Simulation summary

crystal, space group, system, theory, remark, result, measured
ordered Mg0.2Zn0.8Se0.2Te0.8, "Imm2, #44", uniaxial strain ∥ [001]: -2.4%, LDA, -, volume 27.0 Å³ per atom, -
Al1 Na3 P2, "Ibam, #72", -, HSE06, -, computed minimum direct band gap 2.321 eV, -
As1 In4 N1 Sb2, "Cm, #8", -, PBEsol, -, density of states N(E) averaged over approximately E_F ± 0.4 eV 0.166 states/eV per atom; highest phonon frequency at q = 0 for the cell used in the calculation 489.0 cm^-1, -
Co1 Ge1 Mn1 Zr1, "F-43m, #216", -, HSE06, -, unit-cell edge length a 5.986 Å; density 8.599 g/cc; average distance from each atom to its closest neighbor 2.592 Å; shortest bond length from Zr to its first coordination sphere 2.592 Å; longest Zr bond length in the first coordination shell 2.592 Å, -
WVSiGe, Pmm2, -, r2SCAN+rVV10, -, computed energy band gap 0.00 eV, -
Be1 Te2 Zn1, "Cm, #8", -, LDA, -, computed energy band gap 1.88 eV, -
Ge2 Si4 W1 Zr2, "C222, #21", constrained to the Ta2WGe2Si4 lattice, r2SCAN, -, density of states N(E) averaged over approximately E_F ± 0.2 eV 0.213 states/eV per atom, -
L10 NiFe, "P4/mmm, #123", uniaxial strain ∥ [100]: -3%, HSE06, -, computed energy band gap 0.00 eV, -
Pd2 W1, "Immm, #71", ε_biax = +3% in the (001) plane, r2SCAN+D3(BJ), -, volume 15.2 Å³ per atom, -
Al3 As1 P1 Sb1, "C222, #21", uniaxial strain ∥ [010]: -3%, PET-OMat-S (machine-learned potential), -, volume 24.4 Å³ per atom, -
Al2 Bi1 Ga2 P3, "P3m1, #156", -, GFN1-xTB (tight binding), -, volume 25.1 Å³ per atom, -
Ac1 K2 La1 S4, "P2/m, #10", -, MACE-MPA-0 (machine-learned potential), -, lowest q = 0 optical phonon frequency ν_opt (minus sign if imaginary) 60.19 cm^-1, -
Ca2 Se3 Sr1, "P-3m1, #164", -, PBEsol, -, bulk modulus 50 GPa, -
Nb2Mo3Al, R-3m, -, r2SCAN+SOC, -, density of states N(E) averaged over approximately E_F ± 0.2 eV 0.442 states/eV per atom, -
Al1 B4 N5, "I-4, #82", ε_biax = +4.5% in the (001) plane, HSE06+BSE, -, binding energy of the lowest Q = 0 exciton 0.299 eV; n at 589 nm including e–h interaction 2.161, -
Au1 Hf1 Mn1 Rh1, "F-43m, #216", constrained to the HfMnRuRh lattice, LDA, -, density of states N(E) averaged over approximately E_F ± 0.2 eV 0.839 states/eV per atom; average electron speed at the Fermi level 4.396 10⁵ m/s; spin polarization around the Fermi energy -24.87 %; highest spin magnetic moment among all atomic sites 3.320 μ_B, -
Ga2CO, P-4m2, -, SevenNet-l3i5 (machine-learned potential), -, highest phonon frequency at q = 0 for the cell used in the calculation 650.3 cm^-1, -
Cd1 Mg4 S6 Zn1, "C2/m, #12", external pressure of 10 GPa, PBEsol+D3(BJ), -, computed energy band gap 1.64 eV, -
HfZrSnSe6, R3, -, r2SCAN+rVV10, -, unit-cell edge length a 6.578 Å; unit-cell parameter c 18.76 Å; density 6.108 g/cc; average distance from each atom to its closest neighbor 2.685 Å, -
Fe2 Gd1, "F-43m, #216", -, HSE06, doubtful, lowest q = 0 optical phonon frequency ν_opt (minus sign if imaginary) -27.79 cm^-1, -
molybdenum(VI) sulfide (MoS3), "Pnma, #62", -, rVV10, -, lowest q = 0 optical phonon frequency ν_opt (minus sign if imaginary) 36.58 cm^-1, -
Cu2GaZn3, P-4m2, -, r2SCAN+rVV10, -, density of states N(E) averaged over approximately E_F ± 0.2 eV 0.302 states/eV per atom, -
ordered AlAs0.75Sb0.25, "Pmm2, #25", ε_biax = +0.5% in the (001) plane, r2SCAN, -, lowest q = 0 optical phonon frequency ν_opt (minus sign if imaginary) 74.34 cm^-1; average lattice thermal conductivity at 300 K 50.61 W/mK; direction-averaged lattice contribution to the thermal conductivity at 300 K with every element isotopically pure 51.50 W/mK, -
Ga1 Mn2 W1, "Fm-3m, #225", -, r2SCAN+rVV10, -, magnetic moment 1.31 μB/atom, -
Ge3 Hf1 N2 Zr4, "Fmmm, #69", -, LDA, -, density of states N(E) averaged over approximately E_F ± 0.2 eV 0.681 states/eV per atom, -
Mn3HgS2Te2, P3m1, -, optB88-vdW, not the ground state; doubtful: it includes the strain energy of another functional's geometry, ΔE_f -0.19 eV atom⁻¹, -
Sb1 Sr1 Ti1, "I4/mmm, #139", ε_biax = -0.5% in the (110) plane, HSE06, -, computed energy band gap 0.00 eV, -
Au3 Bi2 K1 Rb2, "R-3m, #166", -, HSE12s, -, second-order elastic constant C13 11.25 GPa; second-order elastic constant C33 36.89 GPa; second-order elastic constant C44 6.94 GPa; Poisson's ratio (Voigt–Reuss–Hill average) 0.348; longitudinal acoustic velocity (polycrystalline average) 1.799 km s⁻¹; S-wave velocity of the polycrystalline material 0.868 km s⁻¹, -
Pt3 Ti5, "Cmmm, #65", -, optB88-vdW, -, ΔE_f -0.73 eV atom⁻¹, -
trilithium tantalate (Li3TaO4), "C2/m, #12", ε_biax = -1% in the (001) plane, PBEsol, -, volume 9.1 Å³ per atom, "unstrained Li3TaO4 (C2/c): volume 9.43 Å³/atom (293 K, diffraction)"
Bi2 Ge1 Te4, "R-3m, #166", -, DD-r2SCANH, -, computed minimum direct band gap 0.988 eV, band gap 0.18 eV
ordered Al0.5In0.5S, "R-3m, #166", -, HSE06, -, volume 20.4 Å³ per atom, -